Computed values

WC run on (100) Ag₂GaAl₆ surface (C2/m, no. 12), d_slab = 4.2 Å (remark: doubtful: it includes the strain energy of another functional's geometry) finished: surface energy per unit area = 1.1 J m-2
HSE06 hybrid DFT run on Ta₂Pt₉Ag (P4/mmm, no. 123), neutral vacant platinum site (Va_Pt) (site 1 of 4), 24-atom cell, chemical potentials of the pure elements (remark: doubtful: it includes the strain energy of another functional's geometry) finished: defect formation energy = 1.6 eV
MACE-MPA-0 (machine-learned potential) run on CaYZn10 (Pmmm), neutral Zn vacancy (site 2 of 5), 24-atom cell, from the pure elements finished: defect formation energy = 0.9 eV
DFT (PBEsol) run on ScTiNi (P6̄2m, no. 189) finished: B0 = 117 GPa
HSE06 hybrid DFT run on PdZn₈ (I4/mmm, no. 139), lithium at the zinc position (Li_Zn) (next to 2 Pd and 10 Zn), 1 out of 24 finished: density of states N(E) averaged over approximately EF ± 0.4 eV = 0.201 states/eV per atom
DFT (PBEsol) run on Mo₂GaC MAX phase, cobalt at the molybdenum position (Co_Mo), 1 out of 16 finished: density of states N(E) averaged over approximately EF ± 0.4 eV = 0.587 states/eV per atom
DFT (PBEsol) run on In₈N₅P₃ (Pm, no. 6), neutral vacant indium site (Va_In) (site 2 of 8), calculated in a cell of 32 atoms (remark: doubtful: a label or description may not fit the structure that was computed) finished: density of states N(E) averaged over approximately EF ± 0.4 eV = 0.159 states/eV per atom
rMS-RPBEl run on CaAu₂In (Fm3̄m, no. 225) finished: density of states N(E) averaged over approximately EF ± 0.4 eV = 0.353 states/eV per atom
MACE-MPA-0 (machine-learned potential) run on dinickel silicide (Ni₂Si) (P6̄2m, no. 189) finished: volume per atom = 11 Å³ per atom [expt.: Ni2Si (P63/mmc): volume = 10.22 Å³/atom (diffraction)]
PET-OMat-S (machine-learned potential) run on HfZrSbAs (P-6m2) finished: volume per atom = 22 Å³ per atom
r2SCAN meta-GGA run on (001) Cu₇GaAl₄ surface (P1̄, no. 2), d_slab = 12.6 Å finished: work function = 4.7 eV
DFT (PBEsol) run on A15 Nb₃Rh, cobalt at the niobium position (Co_Nb), 1 out of 24 finished: substitutional energy = 0.7 eV
r2SCAN+D3(BJ) run on cadmium(II) iodide (CdI₂) (P3̄m1, no. 164), sheet, 2-layer stack finished: VBM depth below vacuum = 6.6 eV
r2SCAN meta-GGA run on KAs₄O₆Br (P6/mmm, no. 191), neutral vacant arsenic site (Va_As), calculated in a cell of 36 atoms (remark: doubtful) finished: total spin magnetic moment of the cell = 1 μ_B
DFT-LDA run on (101̄0) Sc₂GeSe surface (R3̄m, no. 166), d_slab = 6.6 Å (remark: doubtful: it includes the strain energy of another functional's geometry) finished: surface energy per unit area = 1.7 J m-2
r2SCAN+SOC run on CaLa5 (P4/mmm), Hf substituting for Ca, 1 in 4 finished: substitutional energy = 1.1 eV
r2SCAN meta-GGA run on VB (Pnma), neutral V vacancy, 32-atom cell finished: density of states N(E) averaged over approximately EF ± 0.4 eV = 0.365 states/eV per atom
HSE12 run on (112̄0) KScO₂ surface (P6₃/mmc, no. 194), d_slab = 8.0 Å finished: electron affinity = 0.7 eV
r2SCAN meta-GGA run on BeAgVO₄ (I4̄, no. 82), neutral vacant silver site (Va_Ag), calculated in a cell of 35 atoms finished: average nearest-neighbor outward relaxation at the defect site = 0.146 Å, maximum host-atom displacement Δr_max = 0.174 Å
r2SCAN meta-GGA run on magnesium sulphate (MgSO₄) (F4̄3m, no. 216) finished: a = 7.776 Å, ρ_calc = 1.700 g/cc, average nearest-neighbor distance = 1.534 Å, S–neighbour distance averaged over the 4 closest atoms = 1.460 Å [expt.: MgSO4 (orthorhombic): density = 2.908 g/cm³ (calculated from X-ray cell)]
DFT (PBEsol) run on (101̄0) BaPd₂Ge surface (R3̄m, no. 166), d_slab = 12.6 Å finished: density of states N(E) averaged over approximately EF ± 0.2 eV = 0.553 states/eV per atom
DFT (PBEsol) run on Nb2Mo4IrAl (Pm), neutral Al vacancy, 32-atom cell, from the pure elements finished: defect formation energy = 3.8 eV
mBEEF run on (101) NaAlPo₂ surface (I4/mcm, no. 140), d_slab = 8.0 Å (remark: doubtful: it includes the strain energy of another functional's geometry) finished: surface energy per unit area = 0.4 J m-2
PET-OMat-S (machine-learned potential) run on Ag₂SnSe₃ (Imm2, no. 44) finished: B0 = 43 GPa